Calculated properties

Formula; Space group; Case; Theory; Remark; Result; experimental value
Mg₂AuRh; P4/mmm, #123; -; HISS+SOC; -; calculated band gap 0.00 eV; -
RuIr₇; Fm3̄m, #225; -; BEEF-vdW; -; bulk modulus 326 GPa; -
ScZrCoZn; P4mm, #99; [001], [100] shear strain component = +1.5%; DFT-r2SCAN; -; lowest optical phonon at the zone centre (negative if imaginary) 135.8 cm⁻¹; -
Ba2Nb2O7; C2/m; at 8 GPa; DFT-r2SCAN; -; "density 5.713 g/cm³; mean distance to the nearest neighbour 1.965 Å; shortest distance from O to its first shell of neighbours 1.819 Å; longest distance from O to its first shell of neighbours 1.993 Å; change in volume -25.91 %"; -
Au₃NbSe₃Te; R3m, #160; -; DFT-HSE06; -; calculated band gap 1.45 eV; -
ZnTlAsSe; R3m, #160; at the lattice parameters of ZnInAsSe; DFT-r2SCAN; -; "mean distance to the nearest neighbour 2.488 Å; mean distance from the Tl site to its 4 nearest neighbours 2.627 Å"; -
D03 Fe₃Si; -; uniaxial strain ∥ [001]: -2.4%; HISS; doubtful; volume 12.2 Å³/atom; unstrained Fe3Si (Fm-3m): volume = 11.34 Å³/atom (diffraction)
LiAgAl₂; P4/mmm, #123; at the lattice parameters of PdAgAl₂; SCAN; -; "density of states within about 0.2 eV of the Fermi level 0.277 states/eV per atom; mean Fermi velocity 9.240 10⁵ m/s"; -
Pd₃CuZn₂; P4/mmm, #123; -; DFT-PBEsol; -; volume 13.4 Å³/atom; -
IrSnTe; P2₁/c, #14; (001) biaxial strain, ε∥ = -4.5%, ε⊥ = 0; DFT-PBEsol; doubtful: two programs disagree under PBEsol; energy relative to the unstrained cell 98.12 meV/atom; -
Rb₂CaCl₂I₂; I4/mmm, #139; +2% biaxial strain parallel to (001); DFT-r2SCAN; without LO-TO splitting; highest zone-center phonon frequency 239 cm-1; -
KTaF₆; P4₂/mcm, #132; -; GW (G0W0 from HSE06); -; calculated band gap 11.67 eV; -
RbLiCdTe₂; I4̄m2, #119; -; DFT-HSE06; -; calculated band gap 2.24 eV; -
GaAl2B2N5; R3m; -1.5% biaxial strain in the (0001) plane; DFT-PBEsol; -; "lowest optical phonon at the zone centre (negative if imaginary) 112.7 cm⁻¹; mean lattice thermal conductivity at 300 K 18.74 W/(m K); lattice thermal conductivity across the c axis at 300 K 20.23 W/(m K); mean lattice thermal conductivity at 300 K with a single isotope of each element 19.00 W/(m K)"; -
BaHOI; P6₃mc, #186; -; PBEsol+D3(BJ); -; mean electron effective mass 0.34 m_e; -
Sb₂GeS; I4̄2d, #122; -; DFT-r2SCAN; -; density of states within about 0.2 eV of the Fermi level 0.515 states/eV per atom; -